{"formula": "Ga1 In3 S2 Se2", "sg": "#156", "xc": "r2SCAN+D3(BJ)", "lattice constant a [Å]": 3.873, "lattice constant c [Å]": 16.47, "density [g/cm³]": 4.938, "mean distance to the nearest neighbour [Å]": 2.537, "mean distance from Se to its 3 nearest neighbours [Å]": 2.551}
{"formula": "SrCaScReO6", "sg": "R-3m", "case": "2 + 2 superlattice", "xc": "SevenNet-l3i5 (machine-learned potential)", "energy of formation [eV/atom]": -2.60}
{"formula": "InMgSiN3", "sg": "Cc", "xc": "PBEsol", "mean electron mass [m_e]": 0.28}
{"formula": "In2AlPSb2", "sg": "I-4m2", "xc": "PBEsol", "density [g/cm³]": 4.990, "mean distance to the nearest neighbour [Å]": 2.623, "lattice constant a [Å]": 4.362, "lattice constant c [Å]": 18.57, "mean distance from P to its 4 nearest neighbours [Å]": 2.590}
{"formula": "Ta2Ti2Si3Ge", "sg": "Pmmm", "case": "1 + 1 superlattice", "xc": "PBE", "volume [Å³/atom]": 15.6}
{"formula": "Co1 Fe1 Ni1 Pt1", "sg": "#123", "experimental value": "Fe0.25Co0.25Ni0.25Pt0.25 (alloy, Fm-3m): saturation moment per atom = 1.464 μB (magnetization isotherm at 50 K)", "xc": "PBEsol", "net moment [μB/atom]": 1.34}
{"formula": "Se1 Te1 Zr1", "case": "2D form, bilayer, 180° twist, Te on top of Zr", "xc": "HSEsol", "calculated smallest direct gap [eV]": 0.970}
{"formula": "Cd4 S1 Se2 Te1", "sg": "#10", "case": "superlattice period 2 + 2", "xc": "PET-OMat-S (machine-learned potential)", "energy of formation [eV/atom]": -0.42}
{"formula": "WMoSe2S2", "sg": "P-6m2", "case": "2 + 2 superlattice", "xc": "rVV10", "mean electron mass [m_e]": 0.46}
{"formula": "Al1 As1 Ga1 N1", "sg": "#156", "xc": "PBE", "remark": "doubtful: it includes the strain energy of another functional's geometry", "energy of formation [eV/atom]": -0.25}
{"formula": "C1 N1 Nb1 Ta1", "sg": "#156", "case": "superlattice period 4 + 4", "xc": "SevenNet-0 (machine-learned potential)", "volume [Å³/atom]": 11.1}
{"formula": "Ge1 Pd1 Pt1 Si1", "sg": "#6", "case": "superlattice period 1 + 1", "xc": "r²SCAN", "energy of formation [eV/atom]": -0.53}
{"formula": "MoTe2 (molybdenum(IV) telluride)", "case": "2D form, bilayer, one layer rotated by 180°, Te at the hollow site", "xc": "r2SCAN+rVV10", "electron affinity [eV]": 3.94}
{"formula": "Ag1 Ba1 Bi1", "sg": "#194", "experimental value": "Debye temperature = 173 K (single crystal, calorimetric, low-temperature Cp/T fit with T^3 and T^5 terms)", "xc": "RPBE", "elastic constant C44 [GPa]": 18.27, "Poisson's ratio (Hill average)": 0.238, "longitudinal speed of sound in a polycrystal [km/s]": 2.946, "transverse speed of sound in a polycrystal [km/s]": 1.728, "elastic Debye temperature [K]": 173.1}
{"formula": "ordered NiSe0.5S0.5", "sg": "#160", "case": "superlattice period 2 + 2", "xc": "PET-OMat-S (machine-learned potential)", "energy of formation [eV/atom]": -0.31}
{"formula": "TlGaSeTe", "case": "sheet, two layers, turned 180°, Te over a hollow", "xc": "r2SCAN+D3(BJ)", "remark": "doubtful", "work function [eV]": 4.69}
{"formula": "Ni1 Si1 V6", "sg": "#115", "case": "superlattice period 2 + 2", "xc": "PBE", "density of states within about 0.4 eV of the Fermi level [states/eV per atom]": 1.190}
{"formula": "As1 Co1 Pd1 Sb1", "sg": "#25", "xc": "r²SCAN", "density of states within about 0.4 eV of the Fermi level [states/eV per atom]": 0.564}
{"formula": "Tl2O (dithallium oxide)", "case": "2D form", "xc": "PBEsol+D3(BJ)", "electron affinity [eV]": 4.30}
{"formula": "Be8 Cd1 Cu2 Mg1", "sg": "#115", "case": "superlattice period 2 + 2", "xc": "PBEsol", "density of states within about 0.4 eV of the Fermi level [states/eV per atom]": 0.191}
{"formula": "TiSe2 (titanium(IV) selenide)", "case": "2D form, bilayer, parallel stacking, Se over Ti", "xc": "optB88-vdW", "density of states within about 0.2 eV of the Fermi level [states/eV per atom]": 0.218, "binding energy of the two layers [J/m²]": 0.328}
{"formula": "Ga2SeS", "case": "sheet, two layers, turned 180°, S over a hollow", "xc": "MACE-MPA-0+D3(BJ) (machine-learned potential)", "binding energy of the two layers [J/m²]": 0.293}
{"formula": "ordered PdSn0.5Ge0.5", "sg": "#31", "xc": "PET-OMat-S (machine-learned potential)", "energy of formation [eV/atom]": -0.48}
{"formula": "Ag2 Al1 Ta1", "sg": "#49", "case": "superlattice period 2 + 2", "xc": "PBEsol", "volume [Å³/atom]": 16.7}